DFT results

Ni2AuSn (space group Fm-3m, cubic) | PBE | bulk modulus 147 GPa
InGaAlP3 (space group Imm2, orthorhombic), -1.5% isotropic strain within the (001) plane | MACE-MPA-0 (machine-learned potential) | volume 22.4 Å³ per atom
WRh (space group P4/mmm, tetragonal) | PET-MAD-S 1.6 (machine-learned potential) | bulk modulus 280 GPa
Co5Ag6Au (space group P3m1, trigonal) | PBE | energy of formation 0.25 eV per atom
HfSi4Ge5 (space group Cm, monoclinic) | PBEsol | density 4.794 g/cm³ | mean distance to the nearest neighbour 2.413 Å | lattice constant a 21.27 Å | lattice constant b 3.905 Å | lattice constant c 5.658 Å | β of the conventional cell 105.4 °
AlNbO4 (space group Imm2), on the lattice of VNbO4 | PBE | theoretical band gap 3.56 eV
MgAg4Sn (space group F-43m, cubic) | PBE (remark: doubtful) | density of states within about 0.2 eV of the Fermi level 0.182 states/eV per atom
ScVO2Se2 (space group P-6m2, hexagonal) | PBE+D3(BJ) (remark: doubtful) | net moment 0.04 μB per atom
ZrPtS2Se2 (space group C2/m), +0.5% biaxial strain in the (100) plane | LDA | energy relative to the unstrained cell 0.387 meV/atom | mean in-plane stress, positive in tension 0.593 GPa
Pb2Sc2Te5 (space group Cm, monoclinic) | r²SCAN+rVV10 | mean electron mass 0.70 electron masses
ScPb2NbO6 (space group Amm2) | HSE06 | theoretical smallest direct gap 3.857 eV [experiment: ScPb2NbO6 (alloy, Pm-3m): band gap = 3.2 eV (optical absorption edge)]
ordered Ge0.1Si0.9 (space group R3m, rhombohedral), uniaxial strain ε = +2% along [1-100] | SevenNet-0 (machine-learned potential) | energy relative to the unstrained cell 3.024 meV/atom | uniaxial stress, positive in tension 2.322 GPa